First-principles data

1. Ge2Sc2Se5 [P-3m1]: HSE theoretical VBM–CBM gap 1.2 eV
2. beta-Li2O4S [P21/c]: HSE03 theoretical VBM–CBM gap 7.9 eV
3. Ag3CuIn8 [C222], -4.5% biaxial strain in the (001) plane: PBE+D3(BJ) theoretical VBM–CBM gap 0.0 eV
4. AlGaIn4Te6, 2D sheet: HSE06@PBE theoretical VBM–CBM gap 2.3 eV
5. HfO2 [Pbcn]: SCAN theoretical VBM–CBM gap 5.3 eV [observed: HfO2 (phase not stated): band gap 6.0 eV (gate oxide)]
6. TlSe-type InSe2Tl: GGA-PBEsol theoretical VBM–CBM gap 0.3 eV [observed: band gap 1.2 eV (indirect)]
7. O2Sn [C2/c]: GW (G₀W₀@PBE) theoretical VBM–CBM gap 2.5 eV [observed: O2Sn (P42/mnm): band gap 3.6 eV (300 K, optical)]
8. halite (ClNa): HSE06@PBE theoretical VBM–CBM gap 6.3 eV [observed: band gap 8.8 eV (single crystal, approximate, from Wannier-Mott exciton series limit)]